Calculated properties

formula & space group & system & method & remark & result & measured \\
\hline
CuAu-ordered In0.5Ga0.5P & P-4m2 & Pb_In center, substituted fraction x = 1/8 & WC & doubtful: it includes the strain energy of another functional's geometry & substitution energy E_sub 1.68 eV & - \\
ZnSnSb2 & R3m & (11-20) facet, 6.7-Å-thick slab & MACE-MPA-0 (machine-learned potential) & - & specific surface energy 0.34 J m-2 & - \\
MoSSe & - & P_S center in a sheet, dopant: P, 25% & DFT (PBEsol) & - & work function φ 5.61 eV & - \\
Na3BSe3 & C2/c & - & PET-OMat-S (machine-learned potential) & - & Debye temperature from elastic constants 211.7 K & - \\
HfSSe & P3m1 & ultrathin sheet, N = 2 layers & DFT (LDA) & doubtful & electron affinity χ 5.19 eV & - \\
Ru2Pt & Immm & (001) surface, 8.2 Å film & DFT (PBEsol) & - & density of states within about 0.2 eV of the Fermi energy 1.602 states/eV per atom & - \\
SiSe2 & Ibam & - & PET-MAD-S 1.6+D3(BJ) (machine-learned potential) & - & mean atomic volume 28.1 Å3/atom & volume = 28.28 Å³/atom (diffraction) \\
PtPdGe2 & Pmn2_1 & O_i^{×} center, 32-site supercell & DFT (r2SCAN) & - & density of states within about 0.4 eV of the Fermi energy 0.270 states/eV per atom & - \\
W2Ti2C3Si & P-3m1 & - & DFT (PBEsol) & - & density of states within about 0.4 eV of the Fermi energy 0.400 states/eV per atom & - \\
TaMoC2 & P-6m2 & neutral H interstitial, 36-atom cell, from the pure elements & DFT (r2SCAN) & - & formation enthalpy -0.26 eV & - \\
β-MgCl2 & - & ultrathin sheet, N = 3 layers & rev-vdW-DF2 & - & energy of cleavage 0.20 J m-2 & - \\
α-Si3N4 & - & - & DFT (PBEsol) & - & lattice constant a 7.774 Å; cell parameter along the c axis 5.635 Å & a = 7.76, c = 5.64 Å (α, powder, X-ray and electron diffraction) \\
PtSSe & P-3m1 & - & r2SCAN+rVV10 & doubtful: it relaxed to a cell whose proportions differ from the given one's by over 8% & density of states within about 0.4 eV of the Fermi energy 0.095 states/eV per atom & - \\
Ga6Te2SSe3 & P321 & - & revPBE+D3(BJ) & doubtful: it includes the strain energy of another functional's geometry & enthalpy of formation -0.49 eV per atom & - \\
cubic PdSe2 & - & - & HSEsol & - & calculated E_gap 0.00 eV & PdSe2 (layered pentagonal, Pbca): band gap = 0.5 eV (optical transmission and reflection) \\
NbSiC2 & P3m1 & N_C center (next to 4 Si), substituted fraction x = 1/16 & DFT (PBE) & - & density of states within about 0.4 eV of the Fermi energy 0.324 states/eV per atom & - \\
MgAu2TiGe2 & R3m & - & PET-OMAD-S (machine-learned potential) & - & mean atomic volume 18.8 Å3/atom & - \\
HfSe2 & - & ultrathin sheet & DFT (PBE) & - & lattice constant a 3.772 Å; length of lattice vector b 6.522 Å; nearest-neighbor distance averaged over all atoms 2.684 Å; thickness between the outermost atoms 3.146 Å; mean Se–neighbor distance (3 nearest neighbors) 2.685 Å & - \\
Sr2TiPbO6 & P4mm & - & DFT (PBE) & - & compression modulus 80 GPa & - \\
ordered AlAs0.5Sb0.5 & R3m & - & SCAN & doubtful: it includes the strain energy of another functional's geometry & enthalpy of formation -0.35 eV per atom & - \\
PtAsBr & P3m1 & ultrathin sheet, layer number N = 1 & PBE+D3(BJ) & - & energy of cleavage 0.42 J m-2 & - \\
GaAlAsSb & Pmm2 & under -3% of biaxial strain in the (001) plane ({001} on the underlying tetragonal axes) & DFT (PBE) & - & lattice constant a 4.103 Å; length of lattice vector b 4.110 Å; cell parameter along the c axis 6.144 Å & - \\
ThAu & Cmcm & Zr_Th center, substituted fraction x = 1/12 & DFT (r2SCAN) & - & substitution energy E_sub 0.48 eV & - \\
zinc-blende CuBr & - & (110) facet, 10.1-Å-thick slab & DFT (LDA) & - & calculated E_gap 1.20 eV & bulk CuBr (cubic, F-43m): band gap = 2.94 eV (300 K, direct) \\
InN & F-43m & (110) facet, 8.9-Å-thick slab & DFT (LDA) & - & VBM depth below vacuum 5.57 eV & - \\
HfWO4 & Cmmm & - & DFT (PBE) & doubtful & density of states within about 0.4 eV of the Fermi energy 0.598 states/eV per atom & - \\
hexagonal perovskite RbNiCl3 & - & v_Rb^{×} center, 30-site supercell & DFT (PBEsol) & - & net spin magnetization integrated over the cell 11 μB; largest on-site spin moment 1.279 μB & - \\
In3GaTe4 & Pm & sheet, 1 layer & DFT (LDA) & doubtful & electron affinity χ 4.14 eV & - \\
TaTe4 & P4/mcc & (100) facet, 19.9-Å-thick slab & DFT (PBEsol) & - & work function φ 4.70 eV & - \\
GeSi2N4 & Cc & Ge_Si^{×} center (site 1 of 2), 28-atom host supercell, chemical potentials taken from the elemental phases & DFT (PBE) & - & formation enthalpy 2.18 eV & - \\
TlBiS2 & R-3m & v_Tl^{×} center, 28-site supercell & DFT (PBEsol) & - & avg. 1NN radial relaxation around the defect (+ outward, − inward) 0.031 Å; maximum atomic displacement in the host lattice 0.064 Å & - \\
In3AlSb3As & Pmmm & Cd_In center (site 2 of 2), dopant: Cd, 16.7% & SCAN & - & density of states within about 0.4 eV of the Fermi energy 0.486 states/eV per atom & - \\